Compound & Symmetry & System & Method & Remark & Result & observed \\
\hline
monoclinic InGa$_2$Al$_2$Sb$_5$ & Cm & - & HISS & - & calculated min. direct gap 1.486 eV; reciprocal of the direction-averaged inverse hole effective mass 0.145 m0 & - \\
RbBrF2 & R-3m & (11-20) surface, 6.8 Å film & PBEsol & - & calculated min. direct gap 2.820 eV & - \\
Ge3O4 & Pbam & (010) surface, 16.7 Å film & r²SCAN & - & calculated min. direct gap 2.076 eV & - \\
tetragonal Rb$_2$CdF$_2$Cl$_2$ & I4/mmm & (100) surface, 11.4 Å film & HSE06 & - & calculated min. direct gap 5.047 eV & - \\
trigonal Li$_3$LaAs$_2$ & P$\bar{3}$m1 & (10$\bar{1}$0) surface, 18.7 Å film & vdW-DF2 & - & calculated min. direct gap 0.554 eV & - \\
tetragonal KGaPo$_2$ & I4/mcm & (101) surface, 11.0 Å film & HISS & - & calculated min. direct gap 2.007 eV & - \\
tetragonal ZnAs$_2$ & P4$_3$2$_1$2 & - & r²SCAN+D3(BJ)-ATM & - & calculated min. direct gap 1.402 eV & ZnAs2 (P21/c): band gap = 0.98 eV (300 K, exciton line in transmission plus binding energy) \\
monoclinic Hf$_2$Zr$_2$SnS$_{10}$ & C2/m & sheet, 2 layers & HSE06+D3(BJ) & - & calculated min. direct gap 2.201 eV; reciprocal of the direction-averaged inverse hole effective mass 0.431 m0 & - \\
GeO$_2$ & - & (001) film, about 10 Å thick & HSE06 & - & calculated min. direct gap 4.445 eV & - \\
monoclinic FrAlPo$_2$ & C2/c & (100) surface, 11.2 Å film & HSE06 & - & calculated min. direct gap 1.948 eV & - \\
tetragonal Cs$_2$TiClBr$_5$ & I4mm & (100) surface, 11.2 Å film & HISS+SOC & - & calculated min. direct gap 3.139 eV & - \\
monoclinic NaO$_2$Cl & C2/c & (100) surface, 8.7 Å film & r²SCAN+rVV10 & - & calculated min. direct gap 3.052 eV & - \\
HgP2 & P43212 & (001) surface, 4.9 Å film & HSE06 & - & calculated min. direct gap 2.105 eV & - \\
orthorhombic HfSnGe$_2$O$_8$ & Imm2 & (010) surface, 9.9 Å film & HISS & - & calculated min. direct gap 4.490 eV & - \\
cubic Cs$_2$LuAgF$_6$ & Fm$\bar{3}$m & (110) surface, 9.7 Å film & N12-SX & - & calculated min. direct gap 3.861 eV & - \\
K3LaBr6 & R-3 & - & HSE06 & - & calculated min. direct gap 5.859 eV & - \\
anatase TiO2 & I41/amd & (101) surface, 10.5 Å film & r²SCAN+D3(BJ)-ATM & - & calculated min. direct gap 3.437 eV & bulk TiO2 (anatase, I41/amd): smallest direct gap = 3.5 eV \\
orthorhombic Cu$_2$GeS$_3$ & Imm2 & (010) surface, 22.1 Å film & r²SCAN+SOC & doubtful: the gap is so narrow that the bands may be crossed or inverted & calculated min. direct gap 0.058 eV & bulk Cu2GeS3 (Cc): band gap = 1.59 eV (exciton photoluminescence) \\
monoclinic LaHS$_2$ & P2$_1$/m & (010) surface, 13.2 Å film & HSEsol & - & calculated min. direct gap 3.661 eV & - \\
Cd3ZnSTe3 & R3m & (11-20) surface, 6.6 Å film & HSE06 & - & calculated min. direct gap 2.341 eV & - \\
orthorhombic LaNbO$_4$ & Cmc2$_1$ & (010) surface, 14.6 Å film & HSEsol & - & calculated min. direct gap 4.571 eV & bulk LaNbO4 (monoclinic fergusonite, C2/c): band gap = 4.35 eV (powder, UV-vis diffuse reflectance) \\
cubic CuSnSb & F$\bar{4}$3m & (110) surface, 6.9 Å film & TASK & doubtful: the gap is so narrow that the bands may be crossed or inverted & calculated min. direct gap 0.121 eV & - \\
BaP2SrZn(010) & Cmc2_1 & 8.3 Å thick & HSE06 & - & calculated min. direct gap 1.225 eV & - \\
antifluorite Li$_2$O & - & (110) surface, 14.6 Å film & HSE06 & - & calculated min. direct gap 4.784 eV & - \\